Calculated properties

* orthorhombic ordered In0.5Al0.5P0.5As0.5 (#25): PBE0 computed band gap 2.52 eV
* rhombohedral perovskite LAO, -2% equibiaxial strain in (0001): PBE atomic volume 10.9 Å³ per atom; vs lab value: unstrained LaAlO3 (R-3c): volume = 11.05 Å³/atom (diffraction)
* CaGe3Se2S2 (P4/mmm): PBEsol (remark: without LO-TO splitting) highest phonon wavenumber at q = 0 (without LO–TO splitting) 281 cm-1
* AgBiO3 (R-3): PBE atomic volume 15.3 Å³ per atom; vs lab value: volume = 14.81 Å³/atom (diffraction)
* orthorhombic silver bismuth tetraiodide (#74): vdW-DF electron band mass 0.44 m₀
* orthorhombic PNbO4 (#65): SevenNet-l3i5 (machine-learned potential) E_f -1.93 eV/atom
* YAlN2 (P3m1): HSE06 computed band gap 2.92 eV
* open-framework silicon (Si24): EDIP (force field) atomic volume 22.3 Å³ per atom; vs lab value: Si (Fd-3m): volume = 20.02 Å³/atom (diffraction)
* InGaAlP3 (P3m1), +1% biaxial strain in the (10-10) plane: PBE atomic volume 23.1 Å³ per atom
* 1T-SnSe2 (P-3m1), -1.5% biaxial strain in the (0001) plane: rev-vdW-DF2 (remark: without LO-TO splitting) highest phonon wavenumber at q = 0 (without LO–TO splitting) 237 cm-1
* TaNbMo3 (Cm), +1% uniaxial strain along [010]: rev-vdW-DF2 atomic volume 16.5 Å³ per atom
* trigonal ordered Cd0.5Zn0.5S0.75Se0.25 (#156): PET-OMat-S (machine-learned potential) E_f -0.67 eV/atom
* tetragonal Ni2PtCoFe4 (#123): MACE-MPA-0 (machine-learned potential) minimum optical phonon frequency ω_min at the Γ point (imaginary modes negative) 102.4 cm-1
* tetragonal ordered Ba0.5Ca0.5SnO3 (#123), -2.4% equibiaxial strain in (001): LDA atomic volume 12.7 Å³ per atom
* ScAl3N4 (Cm), +2% biaxial strain in the (100) plane, other dimensions held: r2SCAN direction-averaged hole mass mh (harmonic mean) 2.612 m₀, energy relative to the unstrained structure 12.26 meV per atom, average of the two in-plane principal stresses (tension taken as positive) 8.584 GPa
* lead monoxide, nanosheet, +1.5% in-plane biaxial strain: PBE0 computed band gap 3.99 eV
* tetragonal LaSi2NbO8 (#119): PBE (remark: doubtful: the k-points may have missed a band edge, or a crossing of bands) electron band mass 3.52 m₀
* orthorhombic ordered W0.25Mo0.75SeTe (#44), +2.25% biaxial strain parallel to (010), zero out-of-plane strain: rVV10 average nearest-neighbor distance ⟨dNN⟩ 2.652 Å, shortest bond length from W to its first coordination sphere 2.603 Å, longest W–X distance (X = first-shell neighbor) 2.785 Å
* α-Ta2C (P-3m1), -0.5% biaxial strain in the (0001) plane: LDA (remark: without LO-TO splitting) highest phonon wavenumber at q = 0 (without LO–TO splitting) 688 cm-1
* AlB2-type yttrium diboride: r2SCAN (remark: without LO-TO splitting) highest phonon wavenumber at q = 0 (without LO–TO splitting) 614 cm-1
* trigonal Al5GaN5P (#156): PET-OMAD-S (machine-learned potential) Hill-averaged shear modulus GH 84.78 GPa, Hill Young's modulus EH 216.6 GPa, elastic tensor component C11 274.3 GPa, elastic tensor component C12 111.7 GPa, elastic tensor component C13 98.34 GPa, elastic tensor component C33 295.5 GPa
* tetragonal Cr2Nb2CN (#99), uniaxial [100] strain of -4.5%: PBEsol computed band gap 0.00 eV
* tetragonal NbTaN (#129): PBEsol (remark: doubtful: it includes the strain energy of another functional's geometry) E_f -0.82 eV/atom
* tetragonal NbPb2LaO6 (#123): PBEsol E_f -1.89 eV/atom
* AuCu3-type ScIn3 (Pm-3m): LDA density of states within about 0.2 eV of the Fermi energy 0.485 states/eV per atom
* hexagonal ordered Si0.5Ge0.5C (#187): LDA minimum optical phonon frequency ω_min at the Γ point (imaginary modes negative) 49.05 cm-1
* SnGe7 (Pmm2), +1.6% biaxial strain in the (001) plane, other dimensions held: r2SCAN computed band gap 0.00 eV; vs lab value: SnGe7 (alloy, Fd-3m): band gap = 0.49 eV (film, 4 K, photoluminescence peak)
* trigonal AlInBN3 (#156): r2SCAN electron band mass 0.28 m₀
* tetragonal Re2MoO9 (#123), +2% equibiaxial strain in (100): PBE energy relative to the unstrained structure 19.64 meV per atom, average of the two in-plane principal stresses (tension taken as positive) 11.01 GPa
* alpha-PbO2-type germania: SevenNet-l3i5 (machine-learned potential) relative total energy (P3221 phase taken as zero) 46.42 meV per atom
* CdZnS2 (R3m), -1.6% uniaxial strain along [0001]: r2SCAN direction-averaged hole mass mh (harmonic mean) 0.397 m₀, energy relative to the unstrained structure 1.919 meV per atom, uniaxial stress σ (positive in tension) -1.560 GPa
* wurtzite GaP (P63mc), -1% biaxial strain in the (10-10) plane: GW (G₀W₀@PBEsol) computed smallest direct gap 2.042 eV; vs lab value: GaP (wurtzite, P63mc): band gap = 2.13 eV (nanostructure, 4 K)